PBEsol, quasi-harmonic to first order run on Mg4Rh7As6 (magnesium rhodium arsenide) (Im-3m) finished: mean linear thermal expansion from 300 to 1000 K by PBEsol = 11.5 10⁻⁶/K, mean linear thermal expansion at 300 K by PBEsol = 10.8 10⁻⁶/K, mean Grüneisen parameter at 300 K by PBEsol = 1.91, thermal pressure coefficient at 300 K by PBEsol = 4.85 MPa/K
hybrid DFT (HSE06) run on MgSn4Te5 (magnesium tin telluride) (P3m1) finished: calculated least direct gap = 1.14 eV
r2SCAN+rVV10 run on gamma-manganese(II) sulfide (P6_3mc) finished: density-of-states mass of the electrons = 3.22 mₑ, electron mass in the lightest direction = 1.50 mₑ, electron mass in the heaviest direction = 5.64 mₑ, electrons' distance to the next band at their edge = 0.11 eV, density-of-states mass of the holes = 5.53 mₑ, hole mass in the lightest direction = 3.40 mₑ
DFT (r2SCAN) run on intermetallic NaSr2Rh (R-3m) finished: net magnetic moment = 0.00 μB per atom
DFT (r2SCAN) run on strontium orthoborate (R-3c) finished: net magnetic moment = 0.00 μB per atom
DFT (r2SCAN) run on CaHf4N5 (calcium hafnium nitride) (R-3m) finished: net magnetic moment = 0.00 μB per atom
DFT (r2SCAN) run on (H3O)LiSO4 (P1) finished: largest coupling of a longitudinal thickness vibration = 8.8 %, largest longitudinal piezoelectric stress coefficient = 0.46 C/m², largest transverse coefficient e31,f of a clamped film = 0.46 C/m², largest harvesting figure e31,f²/ε = 3.7 GPa, largest coupling of a shear thickness vibration = 9.4 %
DFT (r2SCAN) run on LaBeN2 (lanthanum beryllium nitride) (I-42d) finished: net magnetic moment = 0.23 μB per atom
r2SCAN+rVV10 with independent particles and HSE06's gap, where absorption reaches 1 per μm run on RbNbO2Cl2 (P2_1/m), gap: HSE06, wavelength: 589, thickness: 500 (remark: by direct transitions alone, 0.16 eV above the indirect gap) finished: photon energy at which absorption reaches 1 per μm = 3.76 eV
an independent-particle absorption spectrum (r2SCAN, shifted to HSE06's gap) run on Hg3GeF6 (P2/m) (remark: by direct transitions alone, 0.49 eV above the indirect gap) finished: photon energy at which absorption reaches 1 per μm = 1.79 eV
DFT (PBE) run on YSb4Te3 (Pm-3m), wavelength: 532, thickness: 10 finished: least plasma energy over polarisations = 8.10 eV, width of the hyperbolic range of photon energy = 0.00 eV
r2SCAN+rVV10 run on Sr2NbO3N (Imm2) finished: formation energy = -2.72 eV per atom
r2SCAN with independent particles and HSE06's gap run on yttrium scandate (R3c) finished: Abbe number = 42.1
hybrid DFT (HSE06) run on silver mercury iodide (I-42m) finished: calculated least direct gap = 2.10 eV [measured: Ag2HgI4 (I-4): band gap 2.45 eV (nanostructure, diffuse reflectance)]
DFT (r2SCAN) run on KS2Cl7 (P-1) finished: calculated band gap = 2.14 eV
DFT (r2SCAN) run on RbTaB2O6 (Cm) finished: density = 4.49 g/cm³, cohesive energy = 6.59 eV/atom
r2SCAN+rVV10 run on Ru2Se3S (R-3) finished: net magnetic moment = 0.00 μB per atom
DFT (r2SCAN) run on CsIrPtAs2 (I-4m2) finished: net magnetic moment = 0.00 μB per atom
r2SCAN+rVV10 run on Hg2P2Se6 (P-1) finished: net magnetic moment = 0.00 μB per atom
DFT (r2SCAN) run on KTaOF4 (Immm) (remark: without LO-TO splitting) finished: highest zone-center phonon frequency = 642 cm⁻¹
r2SCAN+rVV10, from the optical spectrum run on Hf2SnN3 (hafnium tin nitride) (R-3m) finished: plasma energy of the free electrons = 4.42 eV
DFT (r2SCAN) run on TiIn3 (Cmmm) finished: formation energy = -0.17 eV per atom
a calculation of effective masses (r2SCAN on HSE06's structure, without spin-orbit coupling) run on NaPb2LaSe4 (I4/mmm) finished: hole mass in the lightest direction = 0.17 mₑ, hole mass in the heaviest direction = 0.40 mₑ, holes' distance to the next band at their edge = 0.11 eV, electrons' least distance to the next band, among the states near their edge = 0.23 eV, holes' least distance to the next band, among the states near their edge = 0.03 eV, distance from the electrons' edge to the other spin's = 0.00 eV
r2SCAN+rVV10 run on HgZnSiTe4 (I-4) finished: net magnetic moment = 0.00 μB per atom
r2SCAN+rVV10 run on NaCaBiSeS2 (Imm2) finished: net magnetic moment = 0.00 μB per atom
a relaxation time of 10 fs in r2SCAN with spin-orbit coupling run on HoAgPF (P4/nmm), temperature: 300, doping: 20 finished: peak power factor with electrons at 300 K for 10 fs = 2.3 μW/(cm K²), peak power factor with holes at 300 K for 10 fs = 11.0 μW/(cm K²)
r2SCAN+U run on LiScMo3O8 (P3m1) finished: volume = 10.8 Å³ per atom
a calculation of effective masses (r2SCAN on HSE06's structure, without spin-orbit coupling) run on CuZnGeSi2As5 (P1) finished: hole mass in the lightest direction = 0.12 mₑ, hole mass in the heaviest direction = 1.57 mₑ, holes' distance to the next band at their edge = 0.22 eV, electrons' least distance to the next band, among the states near their edge = 0.84 eV, holes' least distance to the next band, among the states near their edge = 0.17 eV, mean mass of the heavier carrier in r2SCAN = 0.26 mₑ
r2SCAN+U run on SrCo2O4 (strontium cobalt oxide) (P2_1/m) finished: net magnetic moment = 0.00 μB per atom
DFT (r2SCAN) run on K2Lu2SnO6 (potassium lutetium tin oxide) (Cmcm) finished: formation energy = -2.70 eV per atom
r2SCAN+rVV10, averaged at 300 K run on trigonal cesium antimony chloride (P-3m1) finished: mean hole mass = 0.91 mₑ
r2SCAN+rVV10 run on Sn3SiS2F6 (P31m) finished: formation energy = -2.13 eV per atom